P4S9 (P21/c): theory against experiment

Volume
- measured: 25.03 Å³/atom (diffraction)
- calculated, HSE06+D3(BJ): 23.66 Å³/atom
- calculated, r2SCAN+D4: 25.26 Å³/atom
- calculated, r2SCAN+D3(BJ): 24.91 Å³/atom
- calculated, r2SCAN+rVV10: 24.95 Å³/atom
- calculated, rVV10: 24.82 Å³/atom
- calculated, PET-OMAD-S+D3(BJ) (machine-learned potential): 22.04 Å³/atom

Formation energy
- measured: -292 kJ/mol, or -0.233 eV/atom (formation enthalpy, 298 K)
- calculated, r2SCAN+rVV10: -0.213 eV/atom